Computed values

With DFT-HSE06, we obtain for BaTm<sub>2</sub>O<sub>4</sub> in Pnma, No. 62 (remark: 4f levels left out) a computed VBM–CBM gap of 4.81 eV.
With DFT-r2SCAN, we obtain for ZnScInSnO<sub>6</sub> in R3, No. 146 a computed VBM–CBM gap of 2.92 eV.
With DFT-r2SCAN, we obtain for Mg3IrO6 in R-3 a computed VBM–CBM gap of 0.79 eV.
With DFT-r2SCAN, we obtain for LaB3N4 in P-62c a computed VBM–CBM gap of 1.88 eV.
With r2SCAN+rVV10, we obtain for Ca<sub>3</sub>Mg<sub>3</sub>Te<sub>2</sub>O<sub>12</sub> in P1, No. 1 a computed VBM–CBM gap of 4.03 eV.
Calculations on KBa<sub>2</sub>BiI<sub>2</sub> in P-3m1, No. 164 with r2SCANh yield a computed VBM–CBM gap of 1.91 eV.
With r2SCANh, we obtain for BaAg<sub>2</sub>GeS<sub>4</sub> in I-42m, No. 121 a computed VBM–CBM gap of 1.70 eV. Measurements on it find an optical gap of 2.02 eV (at room temperature, by diffuse reflectance, on a polycrystalline sample).
With DD-r2SCANH with spin-orbit coupling, we obtain for HgBeO<sub>2</sub> in I-4m2, No. 119 a computed VBM–CBM gap of 2.51 eV.
With DFT-r2SCAN, we obtain for NaZrNbSi<sub>2</sub>As<sub>2</sub> in I4mm, No. 107 (nonmagnetic calculation) a computed VBM–CBM gap of 0.00 eV.
With HSE06 with spin-orbit coupling, we obtain for RbCuO in I4/mmm a computed VBM–CBM gap of 2.73 eV.
With DD-r2SCANH with spin-orbit coupling, we obtain for kesterite Ag<sub>2</sub>CdSnS<sub>4</sub> a computed VBM–CBM gap of 1.69 eV.
With r2SCANh, we obtain for KBa31Ti7VN32 in P1 a computed VBM–CBM gap of 1.71 eV.
With DFT-HSE06, we obtain for AgCuSiS<sub>3</sub> in Cc, No. 9 a computed VBM–CBM gap of 2.61 eV.
With DFT-HSE06, we obtain for Ni<sub>2</sub>Co<sub>2</sub>Se<sub>5</sub> in P6<sub>3</sub>/mmc, No. 194 a computed VBM–CBM gap of 0.00 eV.
With DFT-HSE06, we obtain for SrBi<sub>2</sub>B<sub>4</sub>O<sub>10</sub> in P-1, No. 2 a computed VBM–CBM gap of 4.97 eV.
With evGW0, we obtain for AlVO4 in P3121 a computed VBM–CBM gap of 7.19 eV.